DFT results

formula	symmetry	system	measured	theory	remark	calculated band gap [eV]
Ni<sub>4</sub>Mn<sub>5</sub>F<sub>18</sub>	P321, No. 150	-	-	DFT-HSE06	-	4.67
corderoite (Hg<sub>3</sub>S<sub>2</sub>Cl<sub>2</sub>)	-	-	band gap = 2.56 eV (indirect)	G0W0 with spin-orbit coupling	-	3.58
KCaBi	P4/nmm, No. 129	-	-	r2SCAN+rVV10	-	1.42
PrCuS2	P21/c	-	-	DFT-HSE06	4f levels left out	2.03
Ag<sub>2</sub>S<sub>4</sub>O<sub>13</sub>	C2, No. 5	-	-	DFT-HSE06	-	4.65
PTeO4F	P4/n	-	-	DFT-HSE06	-	5.84
V<sub>3</sub>Fe<sub>2</sub>RuSb<sub>3</sub>	Imm2, No. 44	-	-	DFT-HSE06	-	0.00
RbLaTa<sub>2</sub>O<sub>7</sub>	P312, No. 149	ISPIN = 1	RbLaTa2O7 (P4/mmm): optical gap = 3.88 eV (roughly, at an unstated temperature, from a Tauc plot, on a powder)	DFT-HSE06	-	6.07
LuOBr	Pmmn, No. 59	-	-	an optimally tuned hybrid with spin-orbit coupling	-	7.27
Li<sub>5</sub>CuO<sub>3</sub>	Cmme, No. 67	-	-	DD-r2SCANH with spin-orbit coupling	-	4.53
NbReO6	P21/m	-	-	DFT-HSE06	-	3.86
MoNiAs	Pnma, No. 62	-	-	DFT-PBE	-	0.00
InThSe<sub>3</sub>	P-3m1, No. 164	-	-	DFT-HSE06	-	1.23
Li<sub>2</sub>CaBeF<sub>6</sub>	Cmc2<sub>1</sub>, No. 36	-	-	DFT-HSE06	-	9.86
VHPO<sub>4</sub>	Cmcm, No. 63	-	-	r2SCAN+U	-	3.30
Ba<sub>4</sub>Ta<sub>2</sub>O<sub>9</sub>	P-3m1, No. 164	-	-	DFT-HSE06	-	4.96